{"formula": "HfMo₃N₄", "sg": "P3̄m1, #164", "case": "(0001) biaxial strain, ε = -1.5%", "xc": "PET-OMAD-S (machine-learned potential)", "volume [Å³/atom]": 10.0}
{"formula": "ordered W₀.₁₂₅Mo₀.₈₇₅", "sg": "P2/m, #10", "xc": "GGA-PBE", "volume [Å³/atom]": 15.9}
{"formula": "SbAlNP", "sg": "R3m, #160", "xc": "PET-MAD-S 1.6 (machine-learned potential)", "volume [Å³/atom]": 18.7}
{"formula": "beta-titanium", "xc": "GGA-PBE", "volume [Å³/atom]": 17.3, "measured": "volume 17.68 Å³/atom (298 K, diffraction)"}
{"formula": "CuNiSeTe", "sg": "R3m, #160", "case": "at 12 gigapascals", "xc": "GGA-PBEsol", "volume [Å³/atom]": 15.6}
{"formula": "Ge3Si", "sg": "P-6m2", "case": "+3% uniaxial strain along [0001]", "xc": "PET-OMAD-S (machine-learned potential)", "volume [Å³/atom]": 22.4}
{"formula": "barium manganese arsenide", "sg": "I4/mmm, #139", "case": "magnetic moments reversed on every other (001) plane", "xc": "GGA-PBE", "volume [Å³/atom]": 20.5}
{"formula": "HgMgSeTe", "sg": "R3m, #160", "xc": "rSCAN", "volume [Å³/atom]": 31.1}
{"formula": "CsKMgS2", "sg": "P-4m2", "xc": "GGA-PBEsol", "volume [Å³/atom]": 29.8}
{"formula": "HfSnS₄", "sg": "Cmmm, #65", "case": "-0.75% [100] uniaxial strain", "xc": "PET-OMAD-S (machine-learned potential)", "volume [Å³/atom]": 22.3}
{"formula": "Pt₇Ni", "sg": "P2/m, #10", "case": "(001) biaxial strain, ε = +1%", "xc": "MEAM (force field)", "volume [Å³/atom]": 14.7}
{"formula": "CdSnSSe", "sg": "R3m", "xc": "SevenNet-l3i5 (machine-learned potential)", "volume [Å³/atom]": 24.3}
{"formula": "In₂GaP₃", "sg": "Imm2, #44", "case": "+1.5% [100] uniaxial strain", "xc": "PBE+D3", "volume [Å³/atom]": 24.3}
{"formula": "Hf₂ZrTiO₈", "sg": "I4̄2m, #121", "xc": "GGA-PBE", "volume [Å³/atom]": 11.1}
{"formula": "SbNbO4", "sg": "P-1", "xc": "r²SCAN", "volume [Å³/atom]": 14.0, "measured": "SbNbO4 (Pna21): volume 13.47 Å³/atom (diffraction)"}
{"formula": "silver indium oxide", "sg": "P4/mmm, #123", "xc": "DFT-LDA", "volume [Å³/atom]": 13.8, "measured": "AgInO2 (R-3m): volume 14.63 Å³/atom (diffraction)"}
{"formula": "ScBa₂TaO₆", "sg": "Pmm2, #25", "xc": "GGA-PBEsol", "volume [Å³/atom]": 13.8}
{"formula": "Ga₃ScAl₂N₆", "sg": "P31m, #157", "case": "(0001) biaxial strain, ε = +1%", "xc": "GGA-PBEsol", "volume [Å³/atom]": 11.6}
{"formula": "lead metagermanate", "sg": "R32, #155", "xc": "MACE-MPA-0+D3(BJ) (machine-learned potential)", "volume [Å³/atom]": 13.1, "measured": "PbGeO3 (R-3): volume 17.08 Å³/atom (293 K, diffraction)"}
{"formula": "palladium", "xc": "WC", "volume [Å³/atom]": 14.7, "measured": "volume 14.71 Å³/atom (diffraction)"}
{"formula": "Ni₄TiSi₃", "sg": "R3, #146", "xc": "GGA-PBE", "volume [Å³/atom]": 12.1}
{"formula": "In₄Ga₂P₃As₃", "sg": "Cm, #8", "case": "+2% [001] uniaxial strain", "xc": "r²SCAN", "volume [Å³/atom]": 25.3}
{"formula": "GeZnSn₂O₆", "sg": "R3, #146", "xc": "GGA-PBEsol", "volume [Å³/atom]": 14.8}
{"formula": "ordered HgS₀.₅Te₀.₅", "sg": "P3m1, #156", "xc": "Stillinger-Weber (force field)", "volume [Å³/atom]": 29.0}
{"formula": "IrNi₃GeSi₃", "sg": "Pm, #6", "case": "(001) biaxial strain, ε = +0.75%", "xc": "GGA-PBEsol", "volume [Å³/atom]": 12.9}
{"formula": "cesium germanium triiodide", "sg": "P4/mbm, #127", "xc": "GGA-PBE", "volume [Å³/atom]": 43.2, "measured": "CsGeI3 (R3m): volume 42.79 Å³/atom (293 K, diffraction)"}
{"formula": "Ga3AlO6", "sg": "Cm", "case": "+1.5% uniaxial strain along [001]", "xc": "GGA-PBE", "volume [Å³/atom]": 10.8}
{"formula": "NaBiZr₂O₆", "sg": "P4mm, #99", "xc": "GGA-PBE", "volume [Å³/atom]": 14.7}
{"formula": "wurtzite HgTe", "sg": "P63mc", "xc": "GGA-PBE", "volume [Å³/atom]": 36.9, "measured": "HgTe (F-43m): volume 33.50 Å³/atom (diffraction)"}
{"formula": "Sc2InAlN4", "sg": "Cmmm", "xc": "GGA-PBEsol", "volume [Å³/atom]": 10.8}
{"formula": "RuCuAl₄", "sg": "P4/nmm, #129", "case": "(001) biaxial strain, ε = +1%", "xc": "PW91", "volume [Å³/atom]": 16.8}
{"formula": "NiAgAl₃", "sg": "P3m1, #156", "case": "(0001) biaxial strain, ε = +1.2%", "xc": "DFT-LDA", "volume [Å³/atom]": 15.2}